Formula	Symmetry	System	Method	Remark	Result	lab value
zincblende beryllium telluride	-	-	RPBE	-	mean atomic volume 23 Å3/atom	-
tetragonal TlYGe2N4	I-4	-	MACE-MPA-0 (machine-learned potential)	-	elastic modulus C11 198.9 GPa; elastic modulus C12 106.8 GPa; elastic modulus C13 110.4 GPa; elastic modulus C33 121.0 GPa; elastic modulus C44 -14.52 GPa	-
rhombohedral BaSrHf2O6 (barium strontium hafnium oxide)	R3m	same cell size and shape as BaSrTi2O6	DFT-PBE	-	calculated direct band gap 3.862 eV	-
alabandite (manganese monosulfide)	-	under an applied pressure of 3 GPa	revPBE	not the ground state; without LO-TO splitting	highest Γ-point phonon frequency 227 cm^-1	MnS (rock salt, Fm-3m) at ambient pressure: highest zone-centre phonon = 185 cm⁻¹ (infrared reflectance)